Task: estimate the HSE result for wurtzite cadmium telluride (+3% biaxial strain parallel to (112̄0), zero out-of-plane strain).
Answer: lowest ω_opt(Γ) (< 0 if imaginary) 34.18 cm^-1

Task: estimate the PBEsol+D3(BJ) result for Al₆C₃S₂Te (C2) (remark: doubtful: it includes the strain energy of another functional's geometry).
Answer: Al₂CS–Al₂CTe mixing energy (P4̄m2 endmembers as reference) 28.96 meV/atom

Q: What does r2SCAN+D3(BJ) give for LuTaO4 (I41/a) (remark: doubtful)?
A: The electron effective mass m* is 2.03 m_0.

Q: What does GGA-PBEsol give for magnesium metasilicate (R32)?
A: The lowest ω_opt(Γ) (< 0 if imaginary) is 220.6 cm^-1, the mean clamped-ion dielectric constant is 3.263, the lattice thermal conductivity at 300 K, averaged over x, y and z is 17.14 W/mK, the κL (⊥ c, 300 K) is 15.35 W/mK, the κL along the c axis at 300 K is 20.73 W/mK and the average lattice thermal conductivity of the isotopically pure crystal at 300 K is 17.34 W/mK.
Measurements on MgSiO3 (Pbca) find an electronic permittivity of 2.66 (along c, 60 K, polarised infrared reflectance). Measurements on MgSiO3 (enstatite, Pbca) find a thermal conductivity of 4.47 W/(m K) (293 K), a thermal conductivity of 4.34 W/(m K) (293 K) and a thermal conductivity of 4.5 W/(m K) (298 K, average of literature measurements, mostly 20-35 C).